Q: What does PET-MAD-S 1.6 (machine-learned potential) give for RbAgBr3 (I4/m) (uniaxially strained by +1% along [100]) (remark: doubtful)?
A: The volume is 31.2 Å3/atom.

Experiment gives FePt (P4/mmm) at ambient pressure a volume of 13.80 Å³/atom (diffraction).
Task: estimate the PBEsol result for L10 iron platinum (P4/mmm) (under 8 GPa).
Answer: volume 13.0 Å3/atom

Q: What does vdW-DF2 give for Ga6AlBN4As4 (P1) (+1.5% isotropic strain within the (001) plane) (remark: doubtful: the cells may differ in a second way, such as a distortion that only some of them made, so their differences needn't come from the stated change)?
A: The strain-induced change in total energy is 5.609 meV atom⁻¹ and the mean in-plane stress (negative in compression) is 1.704 GPa.

Task: estimate the PBEsol result for lanthana (La2O3) (Pnma) (+1% isotropic strain within the (100) plane).
Answer: m_e* 0.80 m_0

Q: What does PET-MAD-S 1.6 (machine-learned potential) give for Cu2CoS3 (Pmmn) (uniaxially strained by +1% along [001])?
A: The volume is 17.4 Å3/atom.

Q: What does HSE12s give for Ru4O5 (Cmcm)?
A: The DOS within ~0.4 eV of E_F is 0.255 states/eV per atom.

Task: estimate the r²SCAN+D3(BJ) result for LuSe5 (Cmcm) (-1.5% biaxial strain in the (010) plane).
Answer: volume 26.1 Å3/atom

Q: What does HSEsol give for Pt2ZnAl2 (P-3m1) (at 8 GPa)?
A: The c33 is 347.6 GPa, the c44 is 79.82 GPa, the Hill-averaged Poisson ratio is 0.336, the polycrystalline longitudinal elastic wave velocity v_l is 5.198 km/s, the speed of sound (shear waves, polycrystal) is 2.584 km/s and the θ_D from elastic constants is 349.9 K.